Simulation summary

Ge₄SSe₂Te (Pm, No. 6), +1.5% strain applied along the [100] axis / GW (G0W0@PBE) / calculated bandgap energy 1.0 eV
SnMoSSe3 (P3m1) / PBE+D3(BJ) / atomic volume 21 Å³/atom
P₂S₅ (Fdd2, No. 43) / HSE06@PBE / calculated minimum direct band gap 2.556 eV
ordered NbAs₀.₁₂₅P₀.₈₇₅ (C2, No. 5) / MACE-MPA-0 (machine-learned potential) / bulk modulus B 201 GPa
HfTiTa2Si8 (Pm), -1.2% biaxial strain in the (001) plane / DFT-r2SCAN / d_max from Ti to its first coordination shell 2.848 angstrom / ε⊥ (normal to the (001) plane) 1.092 %
WTe₂ (R3m, No. 160) / GW (G0W0@PBE) / calculated minimum direct band gap 1.511 eV
Tl₂Au₂SnS₄ (Ibam, No. 72) / HSEsol / calculated bandgap energy 1.6 eV
LaTaP₂Cl₂ (R3̄m, No. 166), under an applied pressure of 6 GPa / DFT-r2SCAN (remark: doubtful: the gap is so narrow that the bands may be crossed or inverted) / calculated minimum direct band gap 0.040 eV
ZrSn₃S₈ (C2/m, No. 12) / r²SCAN+rVV10 / reciprocal of the direction-averaged inverse hole effective mass 0.637 mₑ
GaSe, atomically thin sheet / r²SCAN+rVV10 / electron affinity (EA) 3.5 eV
ordered Ge₀.₂₅Si₀.₇₅ (R3m, No. 160), (0001) biaxial strain, ε = +1.5% / SevenNet-l3i5 (machine-learned potential) / strain energy per atom 5.021 meV atom⁻¹ / average of the two in-plane principal stresses (tension taken as positive) 2.483 GPa
InS, sheet, -1.2% uniaxial strain along a shortest lattice vector / DFT-PBEsol / calculated bandgap energy 1.9 eV
ordered W₀.₅Mo₀.₅O₃, atomically thin sheet / DFT-PBE (remark: doubtful) / ionisation energy 8.8 eV
TiSiC₂ (P3m1, No. 156) / PET-OMat-S+D3(BJ) (machine-learned potential) / formation energy per atom -0.1 eV per atom
CaRuO₂Te (P4/mmm, No. 123) / DFT-PBE / D_calc 5.502 g/cm3 / mean nearest-neighbour distance 2.337 angstrom / a 4.026 angstrom / lattice parameter c 5.601 angstrom / avg. NN distance at the Te site (6 neighbors) 2.831 angstrom
O3-type NaCoO₂ / DFT (LDA) / Voigt–Reuss–Hill shear modulus 101.8 GPa / modulus of elasticity (Hill average) 254.2 GPa / single-crystal elastic constant C11 367.6 GPa / single-crystal elastic constant C12 106.6 GPa / single-crystal elastic constant C13 89.99 GPa
alpha-B₂O₃ / vdW-DF-C09 (remark: doubtful) / reciprocal of the direction-averaged inverse hole effective mass 4.187 mₑ
chalcopyrite CuGaTe₂, -0.75% strain applied along the [001] axis / DFT-PBE / a 6.109 angstrom / lattice parameter c 12.07 angstrom / D_calc 5.728 g/cm3 / mean nearest-neighbour distance 2.613 angstrom / minimum first-shell coordination distance d_min of Cu 2.590 angstrom / d_max from Cu to its first coordination shell 2.590 angstrom [measured: unstrained CuGaTe2 (chalcopyrite, I-42d): a = 6.013, c = 11.92 Å, density = 5.99 g/cm³]
AlSb (P6₃/mmc, No. 194) / rSCAN / density of electronic states g(E) within roughly 0.2 eV on either side of the Fermi level 0.316 states/eV per atom / mean carrier speed at the Fermi energy 8.357 10⁵ m/s
KSrCO₃F (P6̄m2, No. 187), under uniaxial strain of +4.5% in the [0001] direction, other dimensions fixed / PBE+D3(BJ)-ATM / strain energy per atom 8.759 meV atom⁻¹ / uniaxial stress σ (positive in tension) 3.516 GPa
Ni4GeSi3 (Pm), on the lattice of Pt4GeSi3 / DFT-PBE / mean nearest-neighbour distance 2.418 angstrom / avg. NN distance at the Ni site (10 neighbors) 2.719 angstrom
demicheleite-(Br) (BiSBr) (Pnma, No. 62), ε_biax = +3% in the (100) plane, all other strains zero / PBE+D3(BJ) (remark: doubtful) / reciprocal of the direction-averaged inverse hole effective mass 1.230 mₑ
Ge₆STe₅ (P1, No. 1), (001) biaxial strain, ε = +0.5% / DFT-PBEsol / reciprocal of the direction-averaged inverse hole effective mass 0.166 mₑ
face-centered cubic Co / revPBE / atomic volume 11 Å³/atom [measured: volume = 11.13 Å³/atom (diffraction)]